{"formula": "AlAsO4", "sg": "P3121", "xc": "r2SCAN+rVV10", "V/N [Å^3/atom]": 13.3, "lab value": "volume = 13.66 Å³/atom (diffraction)"}
{"formula": "SbOCl", "sg": "C2/m", "xc": "HSE06+D3", "V/N [Å^3/atom]": 20.9, "lab value": "SbOCl (P21/c): volume = 22.66 Å³/atom (diffraction)"}
{"formula": "C2 Hf1 Ta2", "sg": "R-3m", "xc": "DFT-r2SCAN", "V/N [Å^3/atom]": 13.3}
{"formula": "Ca2 Li1 O4 Sc1", "sg": "I4/mmm", "xc": "DFT-r2SCAN", "V/N [Å^3/atom]": 12.2}
{"formula": "Bi1 C2 Li1 O6", "sg": "Pmc2₁", "xc": "DFT-r2SCAN", "V/N [Å^3/atom]": 12.1}
{"formula": "Ba1 O8 Pb1 W2", "sg": "I-4", "xc": "DFT-r2SCAN", "V/N [Å^3/atom]": 15.9}
{"formula": "Al1 B2", "sg": "P6/mmm", "xc": "DFT-PBEsol", "V/N [Å^3/atom]": 8.5}
{"formula": "O2 Pr2 Se1", "sg": "Amm2", "xc": "DFT-r2SCAN", "V/N [Å^3/atom]": 21.5, "lab value": "O2 Pr2 Se1 (P-3m1): volume = 19.66 Å³/atom (diffraction)"}
{"formula": "Al1 Mg1 Si1", "sg": "P-62m", "xc": "DFT-r2SCAN", "V/N [Å^3/atom]": 17.6}
{"formula": "In1 Li1 Mg2", "sg": "Fm-3m", "xc": "DFT-r2SCAN", "V/N [Å^3/atom]": 20.6}
{"formula": "S2 Se1 Zr2", "sg": "C2/m", "xc": "DFT-r2SCAN", "V/N [Å^3/atom]": 21.5}
{"formula": "MgPt2Al2", "sg": "P-3m1", "xc": "DFT-PBEsol", "V/N [Å^3/atom]": 16.6}
{"formula": "O9 Sc1 V3", "sg": "R32", "xc": "DFT-r2SCAN", "V/N [Å^3/atom]": 17.0}
{"formula": "Cu1 O3 Sr2", "sg": "Immm", "xc": "DFT-r2SCAN", "V/N [Å^3/atom]": 14.4, "lab value": "volume = 14.54 Å³/atom (diffraction)"}
{"formula": "Lu6 Mo1 Sb2", "sg": "P-62m", "xc": "r2SCAN+rVV10", "V/N [Å^3/atom]": 25.5, "lab value": "volume = 25.83 Å³/atom (diffraction)"}
{"formula": "V2N", "sg": "Pnnm", "xc": "DFT-r2SCAN", "V/N [Å^3/atom]": 10.3}
{"formula": "NaLiNiF6", "sg": "P312", "xc": "r2SCAN+U", "V/N [Å^3/atom]": 11.6}
{"formula": "Al1 Cs1 H6 Li1 Rb1", "sg": "F-43m", "xc": "r2SCAN+rVV10", "V/N [Å^3/atom]": 13.9}
{"formula": "MgPdIn", "sg": "F-43m", "xc": "DFT-PBEsol", "V/N [Å^3/atom]": 20.8}
{"formula": "Ac1 Ba1 F3 Te2", "sg": "P4mm", "xc": "r2SCAN+rVV10", "V/N [Å^3/atom]": 24.6}
{"formula": "Be1 Mg1 Se2", "sg": "I-42d", "xc": "r2SCAN+rVV10", "V/N [Å^3/atom]": 21.1}
{"formula": "B2 C1 Er1 Pt2", "sg": "I4/mmm", "xc": "DFT-r2SCAN", "V/N [Å^3/atom]": 12.7}
{"formula": "ordered ZnI₁.₅Cl₀.₅", "sg": "C2", "xc": "r2SCAN+rVV10", "V/N [Å^3/atom]": 33.9}
{"formula": "NaPbF3", "sg": "R3c", "xc": "DFT-r2SCAN", "V/N [Å^3/atom]": 15.8}